Computed values

DFT-r2SCAN run on D019 WCo3 (No. 194), under uniaxial strain of -3% in the [0001] direction finished: length of lattice vector a = 5.082 Å, length of lattice vector c = 3.986 Å, ρ = 13.43 g cm⁻³, average nearest-neighbor distance ⟨dNN⟩ = 2.463 Å, min. W–1NN distance = 2.500 Å, d_max from W to its first coordination shell = 2.541 Å [measured: unstrained WCo3 (P63/mmc): a = 5.12, c = 4.116 Å (quoted from experiment)]